First-principles data

L10 PtFe, ε_biax = +1.6% in the (001) plane by GGA-PBEsol (remark: not the ground state) => lattice constant a 2.746 Å, lattice constant c 3.590 Å, density 15.39 g/cm³, mean distance to the nearest neighbour 2.644 Å, shortest distance from Fe to its first shell of neighbours 2.644 Å, longest distance from Fe to its first shell of neighbours 2.746 Å [observed: unstrained PtFe (P4/mmm): a = 2.722, c = 3.7 Å (diffraction); unstrained PtFe (tetraferroplatinum, P4/mmm): density = 15.07 g/cm³]
rhombohedral Ca2Ni3As (R-3m, No. 166) by r2SCAN meta-GGA => lattice constant a 5.189 Å, lattice constant c 12.24 Å, density 5.779 g/cm³, mean distance to the nearest neighbour 2.678 Å, shortest distance from As to its first shell of neighbours 2.531 Å, longest distance from As to its first shell of neighbours 2.531 Å
InAlPSb (P2221) by r2SCAN meta-GGA => lattice constant a 6.023 Å, lattice constant b 6.029 Å, lattice constant c 6.004 Å, density 4.487 g/cm³, mean distance to the nearest neighbour 2.529 Å
rhombohedral Sb4Se3 (R-3m, No. 166), ε_biax = +3% in the (0001) plane by rev-vdW-DF2 => lattice constant a 4.291 Å, lattice constant c 37.99 Å, density 5.952 g/cm³, mean distance to the nearest neighbour 2.915 Å, shortest distance from Sb to its first shell of neighbours 2.875 Å, longest distance from Sb to its first shell of neighbours 3.038 Å